We ran DFT (r2SCAN) on substitutional Mo on the Ti site (site 3 of 3) in B₆Ti₅ (Cmmm, orthorhombic) (1 out of 20) and found that its a is 3.037 Å, its b lattice parameter is 22.19 Å, its lattice constant c is 3.255 Å, its average distance from the dopant site to its 7 nearest neighbors is 2.368 Å and its change in cell volume per atom is -0.395 %.
We ran DFT (PBEsol) on a thin film exposing the (11-20) face of GaGeMg₄Pt₂ (thickness ≈ 11 Å, indices referred to the ordered cell) and found that its a is 7.558 Å, its b lattice parameter is 8.507 Å, its nearest-neighbor distance averaged over all atoms is 2.624 Å and its z_max − z_min of the atomic positions is 9.084 Å.
When SbTe (P-3m1, trigonal) is calculated with rev-vdW-DF2, the a is 4.340 Å and the lattice constant c is 23.67 Å. As measured, it has a = 4.26, c = 23.9 Å (BiSe type).
We ran hybrid DFT (HSE06) on IN₃Rb₂ (P4/mbm, tetragonal) and found that its a is 6.341 Å and its lattice constant c is 8.176 Å.
We ran DFT (r2SCAN) on AuIn₃Ni₂Y₃ (P31m, trigonal) and found that its a is 7.519 Å and its lattice constant c is 3.883 Å.
We ran DFT (r2SCAN) on BaGe6 (P21/m) and found that its a is 4.767 Å, its b lattice parameter is 12.52 Å and its lattice constant c is 5.911 Å.
When Ge₂N₈SiSn₃ (R3m, rhombohedral) is calculated with DFT (r2SCAN), the a is 6.060 Å and the lattice constant c is 14.82 Å.
When a (100) film of Hf2IrCo2 (about 10 Å thick (on the ordered crystal's own axes)) is calculated with DFT (PBEsol), the a is 3.393 Å, the b lattice parameter is 6.605 Å, the nearest-neighbor distance averaged over all atoms is 2.419 Å and the z_max − z_min of the atomic positions is 8.502 Å.
We ran DFT (r2SCAN) on HgMgTe₂ (Pmn2₁, orthorhombic) and found that its a is 4.623 Å, its b lattice parameter is 9.185 Å and its lattice constant c is 6.520 Å.
We ran DFT (r2SCAN) on substitutional In on the Al site in double perovskite AlO₆Sr₂Ta (Fm-3m, cubic) (1 out of 4) and found that its a is 7.889 Å, its average distance from the dopant site to its 6 nearest neighbors is 2.076 Å and its change in cell volume per atom is 3.688 %.
We ran hybrid DFT (HSE06) on substitutional K on the Bi site (site 2 of 2) in beta-BiO₄Ta (1 out of 4) and found that its a is 5.433 Å, its b lattice parameter is 7.989 Å, its lattice constant c is 7.639 Å, its average distance from the dopant site to its 7 nearest neighbors is 2.695 Å and its change in cell volume per atom is -1.254 %.
We ran DFT (PBEsol) on a (110) film of MgLaNiAl (about 8 Å thick (on the ordered crystal's own axes)) and found that its a is 5.335 Å, its b lattice parameter is 7.483 Å, its nearest-neighbor distance averaged over all atoms is 2.521 Å and its z_max − z_min of the atomic positions is 6.954 Å.
When substitutional Al on the Ga site (next to 4 Au and 8 Rh) in AuGa₂MnRh₄ (P4/mmm, tetragonal) (1 out of 8) is calculated with DFT (PBEsol), the a is 4.000 Å, the lattice constant c is 6.908 Å, the average distance from the dopant site to its 12 nearest neighbors is 2.757 Å and the change in cell volume per atom is -0.079 %.
We ran DFT (PBEsol) on substitutional Au on the Fe site in L12-ordered Fe₃Pt (1 out of 24) and found that its a is 3.691 Å, its average distance from the dopant site to its 12 nearest neighbors is 2.671 Å and its change in cell volume per atom is 1.476 %.
We ran DFT (r2SCAN) on Pd5Ge (C2/m) and found that its a is 5.535 Å, its b lattice parameter is 7.718 Å, its lattice constant c is 8.477 Å, its D_calc is 11.20 g/cm³, its nearest-neighbor distance averaged over all atoms is 2.502 Å and its lattice angle β of the conventional cell is 98.04 degrees.
When substitutional Cd on the Sc site in AlGaInN₄Sc (Pm, monoclinic) (1 out of 4) is calculated with DFT (r2SCAN), the a is 5.488 Å, the b lattice parameter is 3.321 Å, the lattice constant c is 5.692 Å, the average distance from the dopant site to its 4 nearest neighbors is 2.195 Å and the change in cell volume per atom is 0.602 %.
We ran DFT (r2SCAN) on ZrPdGe (Pnma) and found that its a is 6.713 Å, its b lattice parameter is 3.960 Å and its lattice constant c is 7.735 Å. Measurements on ZrPdGe (Pnma) find a = 6.677, b = 3.954, c = 7.702 Å (quoted from experiment, on the paper's own axes).
When Sb substituting for As (site 4 of 4) in GaAl4PAs4 (P1) (1 in 12) is calculated with DFT (r2SCAN), the a is 4.007 Å, the b lattice parameter is 5.664 Å, the lattice constant c is 10.60 Å, the average distance from the dopant site to its 4 nearest neighbors is 2.607 Å and the change in cell volume per atom is 1.742 %.
When Cu₄GaInScTi (P4/mmm, tetragonal) is calculated with DFT (PBEsol), the a is 4.509 Å, the lattice constant c is 5.939 Å, the D_calc is 7.311 g/cm³, the nearest-neighbor distance averaged over all atoms is 2.683 Å, the avg. distance from In to its 14 NNs is 2.897 Å and the avg. distance from Ga to its 14 NNs is 2.897 Å.
We ran DFT (PBEsol) on Cd₄S₃Te₃Zn₂ (P1, triclinic) and found that its a is 4.241 Å, its b lattice parameter is 7.429 Å and its lattice constant c is 11.17 Å.
We ran DFT (r2SCAN) on HfLa₃Sb₅ (P6₃/mcm, hexagonal) and found that its a is 9.663 Å and its lattice constant c is 6.411 Å. When it is measured, a = 9.577 Å (295 K, powder X-ray diffraction).
We ran DFT (r2SCAN) on I substituting for Se in Al2GeSe (I-42d) (1 in 10) and found that its a is 5.736 Å, its lattice constant c is 11.68 Å, its average distance from the dopant site to its 4 nearest neighbors is 2.884 Å and its change in cell volume per atom is 1.572 %.
We ran DFT (PBEsol) on AgNdSn (P6₃mc, hexagonal) and found that its a is 4.742 Å, its lattice constant c is 7.562 Å, its D_calc is 8.363 g/cm³, its nearest-neighbor distance averaged over all atoms is 2.912 Å and its smallest interatomic separation is 2.800 Å.
When AsBaGaRh₂ (I4mm, tetragonal) is calculated with DFT (r2SCAN), the a is 4.201 Å, the lattice constant c is 12.10 Å, the D_calc is 7.586 g/cm³, the nearest-neighbor distance averaged over all atoms is 2.629 Å and the smallest interatomic separation is 2.422 Å.
When Na substituting for Y in YVO4 (I41/amd) (1 in 6) is calculated with DFT (r2SCAN), the a is 7.151 Å, the lattice constant c is 6.318 Å, the average distance from the dopant site to its 8 nearest neighbors is 2.458 Å and the change in cell volume per atom is 0.918 %.
When Al₂B₆Sc (P6/mmm, hexagonal) is calculated with DFT (r2SCAN), the a is 5.265 Å and the lattice constant c is 3.352 Å.
We ran DFT (r2SCAN) on LaNi3Cu (Imma) and found that its a is 4.743 Å, its b lattice parameter is 8.211 Å and its lattice constant c is 8.252 Å.
We ran DFT (r2SCAN) on substitutional Cr on the vanadium site in CNbSnV (P-3m1, trigonal) (1 out of 8) (remark: doubtful) and found that its a is 3.189 Å, its lattice constant c is 13.44 Å, its average distance from the dopant site to its 3 nearest neighbors is 2.055 Å and its change in cell volume per atom is 0.346 %.
When CrCu₂S₈Ti₃ (R-3m, rhombohedral) is calculated with DFT (r2SCAN) (remark: not the ground state), the a is 7.007 Å and the lattice constant c is 17.42 Å.
We ran DFT (r2SCAN) on La₃MgZn₄ (R-3m, rhombohedral) and found that its a is 5.123 Å, its lattice constant c is 25.99 Å, its D_calc is 5.924 g/cm³, its nearest-neighbor distance averaged over all atoms is 3.094 Å and its smallest interatomic separation is 3.029 Å.
When a sheet of TaSn3S6Se2 is calculated with DFT (r2SCAN), the a is 3.634 Å, the b lattice parameter is 13.03 Å and the z_max − z_min of the atomic positions is 3.176 Å.
When As₂AuBa₂Ni (P-6m2, hexagonal) is calculated with DFT (r2SCAN), the a is 4.360 Å and the lattice constant c is 9.466 Å.